Formula	Symmetry	Case	Functional	Remark	Result	experiment
Sc2Ba2O5	No. 12	-	DFT-PBEsol	-	calculated bandgap energy 3.61 eV	-
Au4B	R-3m	-2.4% biaxial strain in the (0001) plane	PET-OMat-S (machine-learned potential)	-	volume 16.6 Å³ per atom	-
ZrAs2O6F2	No. 164	+2.4% axial strain along [0001] at fixed cross-section	HSE06+D3	-	calculated bandgap energy 5.88 eV	-
CuPt4Ni4	No. 139	-	DFT (r2SCAN)	-	net magnetic moment μ 0.52 Bohr magnetons per atom	-
C4H5IN2O	No. 2	biaxially strained by -4.5% in the (010) plane, cell otherwise fixed	HSE06+BSE	-	ground-state direct-exciton binding energy 1.527 eV; energy of the lowest optically active exciton 3.975 eV; RI at 589 nm (incl. excitons) 1.936	-
AlW5	C2/m	-	DFT (r2SCAN)	-	N(E) within ~0.2 eV of E_F 0.501 states/eV per atom; polycrystalline shear modulus in the Voigt-Reuss-Hill approximation 130.2 GPa; VRH-averaged elastic modulus E 336.5 GPa; Poisson's ratio (Voigt–Reuss–Hill average) 0.292; longitudinal wave velocity of the polycrystalline aggregate 5.156 km/s; aggregate shear-wave velocity V_S 2.795 km/s	-
W3MoTe8	No. 44	-	LAK	doubtful	direction-averaged hole mass m_h (harmonic mean) 0.491 m_e	-
wurtzite InSb	-	uniaxial strain ε = -1.2% along [0001]	DFT (r2SCAN)	-	lattice parameter a 4.636 Å; lattice constant c 7.519 Å; crystallographic density D_x 5.615 g/cm³; average nearest-neighbor distance 2.830 Å; minimum first-shell coordination distance d_min of In 2.830 Å; maximum distance from In to its first-shell neighbors 2.833 Å	InSb (P63mc): a = 4.571, c = 7.522 Å (nanostructure, X-ray diffraction); unstrained InSb (zincblende, F-43m): density = 5.7751 g/cm³ (300 K)
Ga2HfF8	No. 12	-	DFT-PBEsol	-	volume 14.3 Å³ per atom	-
Zn17Y2	No. 166	(0001) plane strained biaxially by +1.2%	DFT-PBEsol	-	N(E) within ~0.4 eV of E_F 0.245 states/eV per atom; ΔE vs. the undeformed cell 2.308 meV atom⁻¹; average in-plane normal stress (+ tensile, − compressive) 2.539 GPa	-
Zn3MgSTe3	No. 160	-	PET-OMat-S (machine-learned potential)	-	polycrystalline shear modulus in the Voigt-Reuss-Hill approximation 19.24 GPa; VRH-averaged elastic modulus E 50.17 GPa; elastic stiffness c11 69.46 GPa; elastic stiffness c12 29.43 GPa; elastic stiffness c13 24.93 GPa; elastic stiffness c33 86.98 GPa	-
Ga4CdSe7	No. 15	-	r2SCANh	-	calculated minimum direct band gap 1.031 eV	-